First-principles data

r²SCAN+U predicts that nickel(II) sulfate (Cmcm, no. 63) has a volume per atom of 11 A^3/atom. Experimentally, it has a volume of 10.68 Å³/atom (diffraction).

r²SCAN+rVV10 predicts that LaAg(CO3)2 (Pmc21) has a volume per atom of 12 A^3/atom.

DFT (r2SCAN) predicts that MnCo6Al5 (P-3m1, no. 164) has a volume per atom of 11 A^3/atom.

r²SCAN+rVV10 gives Pr(CN2)F (Cmcm) a volume per atom of 13 A^3/atom.

r²SCAN+rVV10 gives CaNi3RhC (P6/mmm) a volume per atom of 12 A^3/atom.

DFT-PBEsol gives Nb5N6 (P63/mcm, no. 193) a volume per atom of 11 A^3/atom. Experiment gives it a volume of 11.02 Å³/atom (diffraction).

DFT (r2SCAN) gives Cu5Ag3 (P4/mmm) a volume per atom of 14 A^3/atom.

r²SCAN+rVV10 gives Sn2Ge4Te7 (R-3m, no. 166) a volume per atom of 29 A^3/atom.

r²SCAN+rVV10 predicts that LaZrSbO6 (P312, no. 149) has a volume per atom of 14 A^3/atom.

r²SCAN+rVV10 gives Ni4SnSb12 (Im-3, no. 204) a volume per atom of 23 A^3/atom.

HSEsol predicts that In2GeSe (I-42d) has a volume per atom of 29 A^3/atom.

r²SCAN+rVV10 predicts that Na2GeS3 (P21/c, no. 14) has a volume per atom of 23 A^3/atom.